Simulation summary

Task: estimate the DFT (r2SCAN) result for RuPd2In3 (space group P4/mmm).
Answer: imaginary dielectric function ε_2 (interband only) at 3 eV 9.2 and imaginary dielectric function ε_2 (interband only) at 5 eV 8.1

Q: What does DFT (r2SCAN) give for orthorhombic Cu2Se3 (space group Fdd2)?
A: The density ρ is 5.71 g/cm³.

Q: What does DFT (r2SCAN) give for monoclinic Tl2PbPu3O12 (space group C2)?
A: The effective mass of electrons is 11.00 m_e.

Task: estimate the DFT (r2SCAN) result for La2VRh3As4 (space group P-4m2).
Answer: average volume per atom 19 Å³/atom

Q: What does r2SCAN+SOC give for monoclinic SrAsH (space group P21/m)?
A: The VB spin splitting is 0.00 meV, the spin-splitting parameter α of the valence band is 0.00 eV Å, the SOC-induced conduction-band spin splitting is 0.00 meV and the spin-splitting coefficient α for conduction electrons is 0.00 eV Å.

Q: What does DFT (r2SCAN) give for tetragonal Zr6AuBi (space group I4/mmm)?
A: The formation energy per atom is -0.2 eV atom⁻¹.

Q: What does DFT (r2SCAN) give for cubic Mg4Rh7Ge6 (space group Im-3m)?
A: The elastic tensor component C11 is 232 GPa, the elastic tensor component C12 is 103 GPa and the elastic tensor component C44 is 56.1 GPa.

Task: estimate the DFT (r2SCAN) result for NaAuO2 (space group Cmcm).
Answer: modulus of rigidity 17.7 GPa, Young's modulus 47.5 GPa, Poisson's coefficient ν 0.34, density ρ 7.13 g/cm³, bulk modulus (K) 34.4 GPa and universal elastic anisotropy (A_U) 16

Q: What does DFT (r2SCAN) give for tetragonal ordered SrIn2.5Al1.5 (space group P-4m2)?
A: The average volume per atom is 26 Å³/atom.

Task: estimate the DFT (r2SCAN) result for Na2RhF8 (space group C2/m).
Answer: effective mass of electrons 47.00 m_e

Task: estimate the DFT (r2SCAN) result for orthorhombic Y2Mg3In (space group Fmmm).
Answer: modulus of rigidity 34.9 GPa, Young's modulus 84.6 GPa, Poisson's coefficient ν 0.21, density ρ 3.91 g/cm³, bulk modulus (K) 48.3 GPa and universal elastic anisotropy (A_U) 0.17

Q: What does DFT (r2SCAN) give for tetragonal Ti2CrAl (space group P4/mmm)?
A: The net magnetization is 0.0 μ_B/atom.

Q: What does DFT (r2SCAN) give for tetragonal Y2MnRh3Ge4 (space group P-4m2) (remark: metallic, and in good metals electrons carry most of the heat)?
A: The Pugh's ratio B/G is 3.32, the v_l is 4.87 km s⁻¹, the sound velocity v_T (shear mode) is 2.26 km s⁻¹, the mean sound velocity v_m is 2.54 km s⁻¹, the Θ_D is 290 K and the minimum lattice thermal conductivity is 0.77 W/mK.

Task: estimate the r2SCAN+U result for Ba2ScMoO6 (space group I4/mmm).
Answer: effective mass of electrons in the (001) plane 1.7 m_e and conduction-band effective mass along c 0.90 m_e

Task: estimate the DFT (r2SCAN) result for orthorhombic Ti3Pd2Zn (space group Pmmm).
Answer: Ti 3d projected DOS at the Fermi level (states/eV per Ti atom) 1.03, Pd 4d projected DOS at the Fermi level (states/eV per Pd atom) 0.24 and Zn 3d projected DOS at the Fermi level (states/eV per Zn atom) 0.018

Task: estimate the r2SCAN+rVV10 result for monoclinic CdAl2Cl8 (space group Pc).
Answer: average atomic basin volume of cadmium from Bader analysis 16.0 Å^3, average atomic basin volume of aluminum from Bader analysis 4.6 Å^3 and average atomic basin volume of chlorine from Bader analysis 32.8 Å^3

Task: estimate the r2SCAN+rVV10 result for the 237Np Mössbauer spectrum of Rb2Sc2NpS6 (space group C2/m).
Answer: isomer shift (IS) at the Np site relative to NpAl2 -5 mm/s

Q: What does r2SCAN shifted to the HSE06 gap give for tetragonal SrSiN2 (space group I-42d)?
A: The real part of the refractive index at 589 nm with the electric field perpendicular to c is 2.18 and the refractive index for 589 nm light polarised parallel to the c-axis is 2.12.

Task: estimate the DFT (r2SCAN) result for MgAgAu4Al2 (space group R-3m).
Answer: lightness in the CIE L*a*b* color space 88, a* value -1, CIELAB b* (+ yellow, − blue) -4 and chroma in the CIE L*a*b* colour space 4

In experiments on Sr2SiS4 (P21/m), the optical gap is 4.35 eV (roughly, the onset of absorption, at an unstated temperature, by diffuse reflectance, on a powder). In experiments on Sr2SiS4 (monoclinic P21/m), the band gap is 4.35 eV (powder, diffuse reflectance).
Task: estimate the hybrid DFT (HSE06) result for orthorhombic Sr2SiS4 (space group Ama2).
Answer: theoretical direct gap E_g^dir 4.43 eV and theoretical band gap with SOC 4.41 eV

Q: What does DFT (r2SCAN) give for TiNb3Fe8 (space group R3m)?
A: The electric field gradient V_zz at Ti is 0.03 ×10²¹ V/m².

Q: What does r2SCAN+U give for BaFeF5 (space group C2/c)?
A: The formation energy per atom is -3.3 eV atom⁻¹.

Experimentally, MgF2 (P42/mnm) has a formation enthalpy of -1124 kJ/mol, or -3.883 eV/atom (298 K, fluorine bomb calorimetry).
Q: What does DFT (r2SCAN) give for tetragonal MgF2 (space group I41/amd)?
A: The formation energy per atom is -3.8 eV atom⁻¹.

Task: estimate the DFT (r2SCAN) result for Sc2Zr2BiAs (space group I4mm).
Answer: formation energy per atom -0.8 eV atom⁻¹